Calculated properties

With vdW-DF-C09, we obtain for Na2H2OS (space group Pm) a theoretical Eg^dir of 3.167 eV. With PBE0@PBE, we obtain for KLiTa2O6 (space group C2) a theoretical Eg^dir of 6.994 eV. With r2SCAN+rVV10, we obtain for Ge4SSe3 (space group Pm) a theoretical Eg^dir of 1.129 eV. Calculations on CuPt-ordered InGaP2 (space group R3m) with GW (G₀W₀@PBE) yield a theoretical Eg^dir of 1.463 eV. As measured, it has a band gap of 1.85 eV (CuPt-ordered, 298 K, ordered alloy, smallest gap observed). With B3PW91, we obtain for LiZnN (space group F-43m) a theoretical Eg^dir of 1.841 eV. In experiments on it, the band gap is 1.91 eV (at an unstated temperature). Calculations on B1 magnesium telluride with r2SCAN meta-GGA yield a theoretical Eg^dir of 2.830 eV. Experiment gives MgTe (F-43m) a band gap of 3.5 eV (quoted in the Experimental column of Table 1). Calculations on rock-salt LiCl (space group Fm-3m) (+2% biaxial strain in the (110) plane) with PBE0 yield a theoretical Eg^dir of 8.433 eV. Experiment gives unstrained LiCl (Fm-3m) a band gap of 9.5 eV (approximate, exciton absorption not clearly separated, optical absorption). With DFT-LDA, we obtain for ZrSi3O8 (space group Cmmm) a theoretical Eg^dir of 2.704 eV. Calculations on In3AlAs4 (space group Cm) with GW (G₀W₀@PBE) yield a theoretical Eg^dir of 0.991 eV. With DFT (PBEsol), we obtain for rhombohedral BiAlO3 (biaxial ε∥ = +2%, (0001) plane) a theoretical Eg^dir of 2.941 eV. Calculations on HgCd2STe2 (space group P3m1) (at the lattice parameters of HgZn2STe2) with HSE06 hybrid DFT yield a theoretical Eg^dir of 0.465 eV. Calculations on ScB4Al3N8 (space group Pm) with mBJ yield a theoretical Eg^dir of 3.550 eV. With DFT (PBE), we obtain for SrSnO2 (space group P4mm) (remark: doubtful: it relaxed to a cell whose proportions differ from the given one's by over 8%) a theoretical Eg^dir of 1.687 eV. With WC, we obtain for cubic barium zirconate (biaxial ε∥ = -1.2%, (110) plane) a theoretical Eg^dir of 3.262 eV. In experiments on unstrained BaZrO3 (cubic perovskite, Pm-3m), the smallest direct gap is 5.3 eV (Gamma-Gamma). With GW (G₀W₀@PBE), we obtain for half-Heusler zirconium nickel tin ((001) in-plane biaxial strain of +2%, no out-of-plane cell relaxation) a theoretical Eg^dir of 1.586 eV. When unstrained ZrNiSn (half-Heusler, F-43m) is measured, the smallest direct gap is 1.0 eV (single crystal, optical reflectivity with Kramers-Kronig analysis). With r2SCAN meta-GGA, we obtain for In5YN6 (space group P31m) a theoretical Eg^dir of 0.816 eV.